crystal  symmetry  functional  formation energy [eV atom⁻¹]  experimental value
orthorhombic LiNd2O3  Pmmn  r²SCAN  -2.88  -
rhombohedral (PH4)Br·3HF  R3  r2SCAN+rVV10  -0.91  -
rhombohedral CaPb4Se5  R-3m  r2SCAN+rVV10  -0.99  -
cubic CuHg  Pm-3m  r2SCAN+rVV10  0.15  -
PbSnTeSe  R3m  r2SCAN+rVV10  -0.46  -
orthorhombic BaS2 (barium disulfide)  Cmce  rev-vdW-DF2  -1.49  -
RuSe2  Pa-3  r²SCAN  -0.52  formation enthalpy -160 kJ/mol (at 298 K, from decomposition pressures)
tetragonal Pd3CuZn2  P4/mmm  r²SCAN  -0.47  -
rhombohedral CeInNSe2  R-3m  r²SCAN  -1.27  -
tetragonal MgZnTiGeN4  I-4  r²SCAN  -0.87  -
hexagonal ZnBe3Se4  P6_3mc  r2SCAN+rVV10  -0.89  -
orthorhombic Sr2CdSb2  Cmc2_1  r2SCAN+rVV10  -1.03  -
Zr4AsN4Br2  R-3m  r2SCAN+D4  -1.76  -
monoclinic LiMg2Bi2  C2/m  r2SCAN+rVV10  -0.32  -
tetragonal TlAgI2  I4/mcm  r2SCAN+rVV10  -0.51  -
rhombohedral CaSn3Te4  R3m  r2SCAN+rVV10  -0.69  -
orthorhombic NaMoIO6  P2_12_12  r2SCAN+rVV10  -1.47  -
Be5Si3  P63/mmc  GGA-PBEsol  0.33  -
cubic barium zirconate  -  r2SCAN+rVV10  -3.67  formation enthalpy -1779.4 kJ/mol
cubic ErTaRu2  Fm-3m  r²SCAN  -0.49  -
TiTcRuZn  F-43m  r²SCAN  -0.20  -
trigonal Nb2N (diniobium nitride)  P-3m1  r²SCAN  -0.92  Nb2N (hexagonal, P63/mmc): formation enthalpy -253.1 kJ/mol (298 K)
hexagonal ScMo2C3  P6_3/mmc  r²SCAN  -0.35  -
tetragonal KBiTi2O6  I4mm  r²SCAN  -2.66  -
rhombohedral Bi4Po3  R-3m  optB86b-vdW  -0.10  -
tetragonal VW2Si6  I4/mmm  r²SCAN  -0.35  -
tetragonal SrAc2O4  I-42d  r²SCAN  -3.35  -
rhombohedral ScGeSe3  R-3  r2SCAN+rVV10  -1.11  -
rhombohedral SrW6Br6Cl8  R-3  r²SCAN  -1.04  -
tetragonal HfZr2Pd  P4/nmm  r²SCAN  -0.35  -
orthorhombic ordered HgSb0.5As0.5  Pca2_1  r2SCAN+rVV10  0.05  -
cubic CaLu3CO3  I4_132  r²SCAN  -2.60  -